r2SCAN+rVV10, with faces that a learned potential relaxed and DFT didn't predicts that Ti2Zn2In (space group Cmmm) (face: (0 1 0)) has an E_f (5 nm NP, from slabs relaxed by MLIP, not DFT) of -0.032 eV per atom.
r²SCAN gives TaW3 (space group Immm) a volume of 16 Å3/atom.
r²SCAN gives AuSc7In8F48 (space group R-3) an E_form of -3.3 eV per atom.
r²SCAN predicts that MnPd2 (space group Pnma) has a volume of 15 Å3/atom.
r2SCANh gives Ag8ScAs7Se16 (space group P-1) a net magnetization of 0.0 Bohr magnetons per atom.
r2SCAN+rVV10 gives Ba4Sb3 (space group I-43d) a minimum site-exchange energy of two unlike atoms of 0.79 eV.
r²SCAN predicts that Ho3Cu2Ga3 (space group Cmcm) (remark: 4f moments left out) has a net magnetization of 0.0 Bohr magnetons per atom.
r²SCAN predicts that Y2Zr2N3 (space group C2/m) has a density of 6.16 g/cm^3, an energy above the convex hull of competing phases of 41 meV/atom and an electronic density of states at the Fermi level N(E_F) of 0.34 per eV per atom.
r²SCAN gives Ti4Ta2Nb5 (space group P-1) (remark: the magnetic order is undecided) a largest local moment of 0.40 Bohr magnetons, a magnetisation μ_0M of 0.12 T, an abs(P(E_F)) of 11 % and a magnetic energy difference ΔE = E_other − E_FM (lowest-energy other order) of 0.0 meV per magnetic atom.
r2SCANh gives Zn8Ge7SiTe8O48 (space group P312) an E_form of -1.5 eV per atom.
r²SCAN predicts that Na3CdRh8O16 (space group Pm) has a largest local moment of 0.29 Bohr magnetons, a magnetisation μ_0M of 0.12 T, an abs(P(E_F)) of 83 % and a magnetic energy difference ΔE = E_other − E_FM (lowest-energy other order) of 5 meV per magnetic atom.
r²SCAN predicts that Ca2RuO4 (dicalcium ruthenate) (space group Pbca) has a largest local moment of 1.10 Bohr magnetons, a magnetisation μ_0M of 0.00 T and a magnetic energy difference ΔE = E_other − E_FM (lowest-energy other order) of -2 meV per magnetic atom. In the lab, it shows an ordered moment of 1.3 μB (S-Pbca (insulating), for Ru, neutron powder diffraction).
RPBE gives ordered Zr0.5Ti0.5W2 (space group F-43m) an adsorption energy of atomic hydrogen at the GGA-RPBE level of -0.74 eV, a RPBE-calculated adsorption energy E_ads for OH of -1.895 eV and a ΔE(*H) − ΔE(*OH) (GGA-RPBE) of 1.16 eV.
r²SCAN gives a F interstitial defect in Pt3Ge4 (space group R-3m) an interstitial fluorine binding energy of 1.53 eV, an effective volume of one added fluorine atom of 11.9 Å^3 and a ΔM_tot of the cell on adding one F atom of 0.00 Bohr magnetons.
r2SCAN+rVV10 predicts that Ti4C3 (space group C2/m) has a net magnetization of 0.0 Bohr magnetons per atom.
r2SCAN+rVV10 predicts that Na2MnO3 (space group C2/m) has an elongation of the equilibrium morphology of 1.08, a Wulff shape flatness of 1.01, an area fraction of the dominant facet family in the Wulff shape of 64 %, a mean specific surface energy of the Wulff polyhedron of 0.895 J m⁻², a 5 nm particle formation energy of -1.958 eV per atom and an ECS sphericity of 0.82.